Computed values

r²SCAN predicts that tetragonal ordered PbS0.25Se0.5Te0.25 (space group P4/mmm) (+1% (001) biaxial strain, out-of-plane dimension fixed) has an E_strained − E_unstrained of 2.481 meV atom⁻¹ and a mean in-plane stress σ∥ (positive = tensile) of 1.276 GPa.
GGA-PBEsol gives tetragonal MgZr2Ti (space group P4/mmm) a c13 of 59.86 GPa, a c33 of 95.19 GPa, a c44 of 52.72 GPa, a VRH Poisson's ratio of 0.294, an isotropic aggregate VP of 5.024 km/s and a polycrystalline shear wave velocity of 2.714 km/s.
HISS gives CsRbY2O4 (space group P-6m2) (on the lattice of CsRbLa2O4) a computed energy band gap of 4.97 eV.
DFT-LDA predicts that tetragonal Hf2TaMo3 (space group P4mm) has an average DOS within approximately ±0.2 eV of the Fermi level of 0.977 states/eV per atom.
r2SCAN50 gives cubic CaSiO3 perovskite (space group Pm-3m) a mean atomic volume of 8.8 Å3/atom. When CaSiO3 (P-1) is measured, the volume is 13.26 Å³/atom (diffraction).
MACE-MPA-0 (machine-learned potential) gives tetragonal Ba2TaSnO6 (space group P4/mmm) (uniaxially strained by +0.75% along [110]) an E_strained − E_unstrained of 0.487 meV atom⁻¹ and a σ (uniaxial, tension positive) of 1.381 GPa.
r²SCAN gives AgInTe2 (space group I-42d) a computed Eg (direct) of 0.531 eV. Measurements on it find a smallest direct gap of 1.12 eV (300 K, absorption).
GGA-PBEsol predicts that rhombohedral ordered CaHg0.5Zn0.5Se2 (space group R3m) has an electron effective mass of 0.11 m₀.
r²SCAN gives Ca2CdSO6 (space group R-3) a mean atomic volume of 11.1 Å3/atom.
r²SCAN gives orthorhombic SrGa2Te4 (space group Cccm) (remark: without LO-TO splitting) an ω_max(Γ) of 237 1/cm.
PET-OMat-S (machine-learned potential) gives trigonal NaLiZnS2 (space group P3m1) an E_f of -1.09 eV per atom.
PET-OMat-S (machine-learned potential) gives YZr4O9 (space group P1) (remark: without LO-TO splitting) an ω_max(Γ) of 588 1/cm.